Q: What does RPBE give for Mg3GaP (Pm-3m, #221)?
A: The enthalpy of formation is -0.05 eV/atom.

Q: What does DFT-LDA give for wurtzite cadmium selenide (-0.5% uniaxial strain along [0001])?
A: The average volume per atom is 26.9 Å^3/atom.
In experiments on unstrained CdSe (P63mc), the volume is 28.05 Å³/atom (diffraction).

Q: What does LAK give for bcc iron (Im-3m, #229) (-2.4% uniaxial strain along [001])?
A: The near-Fermi-level density of states (DOS, window half-width ≈ 0.2 eV) is 0.589 states/eV per atom, the mean magnitude of the group velocity on the Fermi surface is 5.109 10⁵ m/s, the spin polarization around the Fermi energy is -64.51 % and the maximum spin magnetic moment on a single atom is 2.645 μB.
Measurements on unstrained Fe (α, Im-3m) find an ordered moment of 2.175 μB (for Fe, 300 K, spin moment).

Q: What does r2SCAN+rVV10 give for PbGeSe2 (P4mm, #99)?
A: The theoretical min. direct gap is 0.857 eV.

Q: What does MACE-MPA-0 (machine-learned potential) give for Pt3NiAl4 (R3, #146) (+1.2% biaxial strain in the (0001) plane)?
A: The average volume per atom is 14.4 Å^3/atom.

Q: What does RPBE give for a 2D sheet of ordered GeTe0.5Se0.5 (+2% uniaxial strain along a shortest lattice vector)?
A: The conduction-band effective mass is 0.12 m₀.

Q: What does rev-vdW-DF2 give for SbGaSe2Te (Cm, #8)?
A: The average volume per atom is 26.3 Å^3/atom.

Q: What does PET-MAD-S 1.6 (machine-learned potential) give for tetragonal GeS2 (I-42d) (remark: doubtful: it includes the strain energy of another functional's geometry)?
A: The enthalpy of formation is -0.42 eV/atom.
When GeS2 (phase not stated) is measured, the formation enthalpy is -0.4332 eV/atom (298 K).

Q: What does MACE-MPA-0 (machine-learned potential) give for Pb2CuCdO4 (P4/mmm, #123) (at 6 GPa)?
A: The average volume per atom is 15.8 Å^3/atom.

Q: What does DFT (PBEsol) give for PtPdGeSi (Pmc2_1, #26) (on the lattice of PtNiGeSi)?
A: The near-Fermi-level density of states (DOS, window half-width ≈ 0.2 eV) is 0.230 states/eV per atom.

Q: What does PET-OMat-S (machine-learned potential) give for Fe3Co3Ni2 (Pmmm)?
A: The average volume per atom is 11.2 Å^3/atom.

Task: estimate the DFT (PBEsol) result for ordered Hf0.25Ti0.75O2 (Cm, #8) (+2.4% shear strain between [001] and [010]).
Answer: mean nearest-neighbour distance 1.867 Å, minimum first-shell coordination distance d_min of Ti 1.761 Å and d_max from Ti to its first coordination shell 2.178 Å

Task: estimate the DFT (PBE) result for Ta3Cr2Ga6 (Pmmn, #59).
Answer: maximum spin magnetic moment on a single atom 0.370 μB

Task: estimate the HSE06@PBE result for AgH4InO4 (P2/m, #10).
Answer: theoretical min. direct gap 2.111 eV

Q: What does DFT (PBEsol) give for LuIn2Al (P4/mmm, #123) (on the lattice of LuIn2Ga)?
A: The elastic modulus C44 is 36.22 GPa, the Voigt-Reuss-Hill Poisson ratio ν_VRH is 0.276, the longitudinal acoustic velocity (polycrystalline average) is 3.763 km s⁻¹, the vt (polycrystal) is 2.094 km s⁻¹ and the Debye temperature (elastic) is 250.0 K.

Q: What does DFT (PBEsol) give for α-lithium nitride (+3% biaxial strain in the (10-10) plane) (remark: doubtful)?
A: The static relative permittivity is 11.2.
Experiment gives unstrained Li3N (P6/mmm) a static permittivity of 10.5 (in the basal plane, infrared reflectivity).

Q: What does PET-OMat-S (machine-learned potential) give for a 2D sheet of HfSeTe (+3% biaxial strain in its plane) (remark: without LO-TO splitting)?
A: The highest Γ-point phonon frequency is 189 cm-1.

Task: estimate the DFT (PBEsol) result for VMoGe4 (P2_1/m, #11) (-3% uniaxial strain along [100]).
Answer: average volume per atom 15.0 Å^3/atom

Q: What does DFT (PBEsol) give for Pt2PdNiSi4 (Pm) (-0.75% biaxial strain in the (001) plane)?
A: The a is 5.409 Å, the b-axis length is 3.484 Å, the lattice constant c is 5.946 Å, the volumetric mass density is 9.893 g/cc, the mean nearest-neighbour distance is 2.372 Å and the minimum first-shell coordination distance d_min of Pd is 2.400 Å.

Task: estimate the DFT (PBE) result for MgZn5O6 (P3m1) (+1% biaxial strain in the (0001) plane).
Answer: directional harmonic mean hole mass ⟨1/mh*⟩⁻¹ 0.671 m₀

Q: What does DFT (PBEsol) give for Hf3NbSe8 (Pm-3m, #221) (at 4.5 GPa)?
A: The near-Fermi-level density of states (DOS, window half-width ≈ 0.4 eV) is 0.609 states/eV per atom.

Task: estimate the vdW-DF-cx result for LiBiO3 (lithium bismuthate) (R-3, #148) (on the lattice of LiNbO3).
Answer: theoretical band gap 1.17 eV
When unstrained LiBiO3 (Pccn) is measured, the optical gap is 1.63 eV (diffuse reflectance).

Task: estimate the Stillinger-Weber (force field) result for ordered Cd0.5Zn0.5Se (R3m, #160) (+4.5% biaxial strain in the (0001) plane).
Answer: average volume per atom 26.5 Å^3/atom

Task: estimate the DFT (PBE) result for CuPt-ordered InP0.5As0.5 (R3m, #160) (-1% uniaxial strain along [0001]).
Answer: a 4.293 Å, lattice constant c 20.81 Å, volumetric mass density 5.033 g/cc, mean nearest-neighbour distance 2.595 Å, minimum first-shell coordination distance d_min of P 2.568 Å and d_max from P to its first coordination shell 2.604 Å

Q: What does PBE+D3(BJ) give for chalcopyrite silver aluminum telluride (+2.25% biaxial strain in the (001) plane)?
A: The theoretical min. direct gap is 1.287 eV.
In experiments on unstrained AgAlTe2 (chalcopyrite, I-42d), the band gap is 2.27 eV (300 K).

Task: estimate the DFT (PBEsol) result for ZrNb7N8 (Cmmm, #65).
Answer: enthalpy of formation -1.31 eV/atom

Task: estimate the DFT-LDA result for MgZnO2 (P-6m2).
Answer: average volume per atom 10.8 Å^3/atom

Task: estimate the SevenNet-l3i5 (machine-learned potential) result for orthorhombic calcium titanate (Pnma, #62) (+2% biaxial strain in the (001) plane, other dimensions held).
Answer: E_strain 10.92 meV atom⁻¹ and average in-plane normal stress (+ tensile, − compressive) 7.339 GPa

Task: estimate the PET-MAD-S 1.6 (machine-learned potential) result for Ti3AlB2 (P6_3/mmc, #194).
Answer: lowest zone-centre optic mode frequency (negative when imaginary) 69.28 cm-1

Q: What does DFT (PBEsol) give for NbNi9Zn2 (P4/mmm, #123)?
A: The volumetric mass density is 9.264 g/cc, the mean nearest-neighbour distance is 2.492 Å, the a is 3.573 Å, the lattice constant c is 10.56 Å and the average distance from the Zn site to its 12 nearest neighbors is 2.504 Å.

Task: estimate the DFT (PBEsol) result for ordered Ge0.5Si0.5O2 (P-42_1m, #113) (-1.2% biaxial strain in the (001) plane).
Answer: average volume per atom 8.5 Å^3/atom

Q: What does revPBE give for MgPbSe2 (P3m1, #156)?
A: The conduction-band effective mass is 0.45 m₀.